hexagonal GaO2H (P6_3mc, #186) | G0W0 with spin-orbit coupling | computed bandgap: 6.37 eV; vs experimental value: GaO2H (Pnma): band gap = 5.27 eV (film)
cubic Zn15Ni8Sc6 (Fm-3m, #225) | r2SCAN meta-GGA | shear modulus μ: 54 GPa | E: 140 GPa
monoclinic CdAu3Ir2Zr3 (Cm, #8) | r2SCAN meta-GGA | net magnetic moment μ: 0.00 Bohr magnetons per atom
Pd12Ag6Tl (R-3), (0001) surface | r2SCAN meta-GGA | work function Φ: 4.92 eV